Calculated properties

Formula, Space group, System, lab value, Theory, Remark, Result
fluorite-type platinum dialuminide, -, "substitutional Fe on the Pt site, substituted fraction x = 1/16", -, r²SCAN+rVV10, -, density of states within about 0.4 eV of the Fermi level 0.387 states/eV per atom; spin polarisation near the Fermi level -4.06 %; largest spin moment on one atom 2.063 μB
Ca2Zn3Al, Cm, -, -, r2SCAN, -, shortest distance between two atoms 2.607 Å
Ca2RhIn3, P63/mmc, "neutral interstitial In, 36-atom cell, chemical potentials of the pure elements", -, PET-OMat-S (machine-learned potential), doubtful: a label or description may not fit the structure that was computed, formation energy 1.34 eV
Mg4Ru2IrAu, C2/m, -, -, PBEsol, -, volume 15.2 Å³ per atom
Fe2PtNi(100) surface, I-4m2, 7.3 Å thick film, -, PBEsol, -, magnetic moment 1.72 μB per atom
Ta4CoP, P4/mcc, -, -, PBEsol, -, formation energy -0.52 eV per atom
Cu2MnSiS4, I-42m, -, "Cu2MnSiS4 (Pmn21): ordered moment = 4.1 μB (for Mn, 2 K, neutron powder diffraction)", BEEF-vdW, -, hole mass (harmonic mean over directions) 0.603 m_e; largest spin moment on one atom 4.248 μB
Ca2Pt2Ge, Fdd2, -, -, PBEsol, -, lowest optical phonon at the zone centre (negative if imaginary) 59.83 cm⁻¹